DFT results

Crystal; Space group; Case; measured; Theory; Remark; Result
scheelite-type strontium molybdate; -; -; highest zone-centre phonon = 888 cm⁻¹ (spontaneous Raman); vdW-DF3-opt2; without LO-TO splitting; ω_max(Γ) 875 cm-1
strontium; #225; -; a = 6.087 Å (cubic); hybrid DFT (HSE06); -; lattice parameter a 6.112 Å
chromium(III) sulphate; #148; -; -; BEEF-vdW; in its own antiferromagnetic order; net magnetic moment μ 0.00 Bohr magnetons per atom
palladium ditelluride; #164; -; volume = 23.90 Å³/atom (113 K, diffraction); AM05; -; atomic volume 23.9 Å3/atom
hydroxyl topaz (Al₂SiO₄(OH)₂); #62; structure relaxed at the r²SCAN level; -; RPA; -; bulk elastic modulus 165 GPa
magnetoplumbite-type barium ferrite; -; -; ordered moment = 4.27 μB (single crystal, for Fe, 4 K, single-crystal neutron diffraction); revPBE+D3; D3 may have made this false; "local spin moment on Fe 3.58 Bohr magnetons; local spin moment on O 0.40 Bohr magnetons"
Pb2(VO)3(SeO3)5; Pnma; -; -; DFT (r2SCAN); -; formation energy from the elements -1.50 eV per atom
dolerophanite (copper oxysulfate); -; -; a = 9.355, b = 6.312, c = 7.628 Å (monoclinic dolerophanite, C2/m setting, x-ray diffraction, on the paper's own axes); r2SCAN+rVV10; -; "lattice parameter a 9.288 Å; b-axis lattice constant 6.262 Å; c-axis lattice parameter 7.558 Å; crystallographic angle β 121.83 degrees"
Heusler Ni₂HfGa; -; -; -; DFT (r2SCAN); -; net magnetic moment μ 0.00 Bohr magnetons per atom
Co4Nb2O9; P-3c1; -; ordered moment = 2.82 μB (trigonal corundum-derived, for Co, 5 K, single crystal neutron diffraction); r2SCANh; -; local spin moment on Co 2.59 Bohr magnetons
filled skutterudite CeRu₄P₁₂; -; -; optical gap = 0.2 eV (filled skutterudite, optical); PBE0; -; calculated band gap 0.83 eV
LuCoC₂; #38; -; -; AM05; -; net magnetic moment μ 0.00 Bohr magnetons per atom
inverse perovskite lithium barium fluoride; -; -; -; revPBE+D3; -; high-frequency dielectric constant 2.58
caesium sulphate; #62; -; -; DFT (r2SCAN); -; ω_max(Γ) with LO-TO splitting 1152 cm-1
potassium titanyl arsenate; #33; -; -; DFT (r2SCAN); -; formation energy from the elements -2.35 eV per atom
rock-salt lithium chloride; -; -; cohesive energy = 3.4 eV per atom; r2SCAN+rVV10; -; crystal cohesive energy 3.59 eV per atom